Computed values

compound, space group, case, theory, remark, result, experiment
rhombohedral Mo1 Nb1 Se4, R3m, external pressure of 1.5 GPa, GFN1-xTB (tight binding), -, density of states within about 0.2 eV of the Fermi level 0.795 states/eV per atom, -
orthorhombic Al3 Hf4 Ti1, Fmmm, -, optPBE-vdW, -, energy of formation -0.3 eV per atom, -
tetragonal O2 Rb5 Rh1 Se1, P4/mmm, -, SevenNet-l3i5+D3(BJ) (machine-learned potential), -, energy of formation -1.0 eV per atom, -
orthorhombic niobium pentoxide, Pmma, ε_biax = +1% in the (001) plane, DFT-PBEsol, -, volume 13 Å³ per atom, unstrained Nb2O5 (C2/c): volume = 11.91 Å³/atom (diffraction)
monoclinic Li2 Na2 O2 S2 Ti1, C2/m, -, DFT-PBEsol, -, median energy of the optical transitions 4.209 eV, -
orthorhombic vanadium oxydifluoride, Imm2, uudd state, MVS, -, largest spin moment on one atom 1.061 μB, -
monoclinic Ca1 O5 Sr4, C2/m, -, DFT-r2SCAN, -, volume 17 Å³ per atom, -
orthorhombic In1 O3 P1, Pnma, -, DFT-r2SCAN, -, transverse speed of sound in a polycrystal 3.261 km/s; elastic Debye temperature 471.4 K, -
Mg3Be2Se3Te2, R3m, at 4 GPa, DFT-PBEsol, -, density of states within about 0.2 eV of the Fermi level 0.085 states/eV per atom, -
monoclinic C6 N6 O3, P2₁, external pressure of 6 GPa, r²SCAN+D4, doubtful, mean electron mass 2.17 electron masses, -
tetragonal Ca1 Fe1 Ge2 Ir1, I-4m2, -, LAK, -, computed band gap 0.0 eV, -
VCo4Al3, P4/mmm, -, MACE-MPA-0 (machine-learned potential), -, shear modulus (Hill average) 68.92 GPa; Young's modulus (Hill average) 183.2 GPa; elastic constant C11 256.4 GPa; elastic constant C12 133.8 GPa; elastic constant C13 163.2 GPa; elastic constant C33 188.9 GPa, -
tetragonal O6 Ru1 Ta1 Ti1, P4₂nm, "(001) biaxial strain, ε_∥ = -1.5%, ε_⊥ = 0", DFT-r2SCAN, -, net moment 0.1 μB per atom, -
monoclinic Br5 Cu3 K2, C2/m, -, SevenNet-l3i5+D3(BJ) (machine-learned potential), -, energy of formation -1.0 eV per atom, -
rhombohedral Cr3 Mo3 Si2, R-3, "ε_[1-100] = -1%, uniaxial", DFT-r2SCAN, -, lattice constant a 6.614 Å; lattice constant c 16.29 Å; density 8.023 g/cm³; mean distance to the nearest neighbour 2.359 Å; shortest distance from Mo to its first shell of neighbours 2.360 Å; longest distance from Mo to its first shell of neighbours 2.945 Å, -
Rh2O3(II)-type ferric oxide, Pbcn, "+1% strain along the [100] axis, no transverse cell relaxation", DFT-r2SCAN, -, net moment 2.0 μB per atom, "unstrained Fe2O3 (γ, defect spinel, Fd-3m): saturation moment per atom = 0.472 μB (4.2 K)"